HSE06@PBE predicts that the (100) surface of Cd2ZnTe3 [I-4m2] (9.1 Å film) has a calculated minimum vertical band gap of 2.092 eV.
HSE06@PBE gives ordered Sb2S0.5Se0.5Te2 [Pm, No. 6] a calculated minimum vertical band gap of 0.578 eV.
HSE06@PBE predicts that the (100) surface of YAl3N4 [C2/m] (14.8 Å film) has a calculated minimum vertical band gap of 2.213 eV.
PBE gives the (11$\bar{2}$0) facet of In$_{3}$NPAs [No. 156] (8.1 Å slab) a calculated minimum vertical band gap of 0.620 eV.
LDA predicts that the (11$\bar{2}$0) facet of silver bismuth sulfide (AgBiS$_{2}$) [No. 166] (8.1 Å slab) has a calculated minimum vertical band gap of 0.609 eV.
HSE06 predicts that the (100) facet of Sr$_{2}$HfZrO$_{6}$ [No. 87] (5.7 Å slab) has a calculated minimum vertical band gap of 5.142 eV.
HSE06@PBE predicts that an isolated sheet of In$_{2}$SeS [No. 8] (1-layer slab) has a calculated minimum vertical band gap of 2.601 eV.
Experimentally, CuInSe2 (I-42d) has a band gap of 1.02 eV (chalcopyrite). HSE06 gives chalcopyrite CuInSe2 [I-42d] a calculated minimum vertical band gap of 0.756 eV.
PBE gives MgZnSe$_{2}$ [No. 156] a calculated minimum vertical band gap of 1.686 eV.
HSE06@PBE gives the (11$\bar{2}$0) facet of NaBiTe$_{2}$ [No. 166] (6.8 Å slab) a calculated minimum vertical band gap of 0.930 eV.
HSEsol gives a sheet of SnSSe [P63mc] (1 layer) a calculated minimum vertical band gap of 2.100 eV.
r²SCAN predicts that a (110) film of CdO (about 9 Å thick) has a calculated minimum vertical band gap of 0.758 eV.
WC gives the (100) facet of Al$_{2}$PAs [No. 31] (9.9 Å slab) a calculated minimum vertical band gap of 0.808 eV.
HSE06@PBE predicts that the (001) surface of LiAlO2 [P41212] (9.4 Å film) has a calculated minimum vertical band gap of 5.519 eV.
HSE03 predicts that Al$_{5}$P$_{2}$As$_{3}$ [No. 160] has a calculated minimum vertical band gap of 2.666 eV.
In the lab, bulk InN (P63mc) shows a band gap of 0.7 eV (photoluminescence). HSEsol predicts that the (10-10) surface of wurtzite InN [P63mc] (6.1 Å film) has a calculated minimum vertical band gap of 1.324 eV.
r²SCAN gives the (11$\bar{2}$0) facet of InGa$_{2}$PAs$_{2}$ [No. 156] (4.0 Å slab) a calculated minimum vertical band gap of 2.169 eV.
HSE06 predicts that rucklidgeite (PbBi2Te4) [R-3m] has a calculated minimum vertical band gap of 0.820 eV.
r2SCAN+D4 predicts that the (010) facet of monoclinic sodium hydroxide (5.1 Å slab) has a calculated minimum vertical band gap of 3.085 eV.
PBE0@PBE gives the (100) facet of indium(I) iodide (InI) [No. 63] (9.5 Å slab) a calculated minimum vertical band gap of 2.950 eV.
HSE06@PBE gives an isolated sheet of ZrPtS$_{2}$Se$_{2}$ [No. 6] (2L) a calculated minimum vertical band gap of 1.491 eV.
HSE06 predicts that FeTeS [No. 31] has a calculated minimum vertical band gap of 1.296 eV.
LDA+SOC predicts that an isolated sheet of InGaSe$_{2}$ [No. 156] (3L) has a calculated minimum vertical band gap of 0.681 eV.
LDA predicts that the (11$\bar{2}$0) facet of Hg$_{2}$SeTe [No. 156] (4.4 Å slab) has a calculated minimum vertical band gap of 1.458 eV.
PBEsol gives the (11$\bar{2}$0) facet of Ga$_{4}$AlP$_{4}$As [No. 160] (7.8 Å slab) a calculated minimum vertical band gap of 1.501 eV.
PBE0@PBE predicts that the (010) facet of Ge$_{2}$N$_{2}$O [No. 36] (11.6 Å slab) has a calculated minimum vertical band gap of 3.800 eV.
Measurements on NaBiS2 (alloy, Fm-3m) find a band gap of 1.4 eV (nanostructure, optical absorption). PBE+D3(BJ) gives the (100) surface of NaBiS2 [Fdd2] (9.9 Å film) (remark: doubtful) a calculated minimum vertical band gap of 1.003 eV.
HSE06@PBE gives SnGeSe2 [P21/m] a calculated minimum vertical band gap of 1.252 eV.
HSE06@PBE gives the (110) facet of HZO (HfZrO$_{4}$) [No. 88] (5.4 Å slab) a calculated minimum vertical band gap of 4.753 eV.
HSE06@PBE predicts that the (11$\bar{2}$0) facet of GaAl$_{2}$PAs$_{2}$ [No. 156] (5.9 Å slab) has a calculated minimum vertical band gap of 1.106 eV.
GLLB-SC gives an isolated sheet of HfZrS$_{4}$ [No. 12] (1-layer slab) a calculated minimum vertical band gap of 2.260 eV.
PBE+D3(BJ) gives In$_{4}$Se$_{3}$S [No. 8] a calculated minimum vertical band gap of 0.383 eV.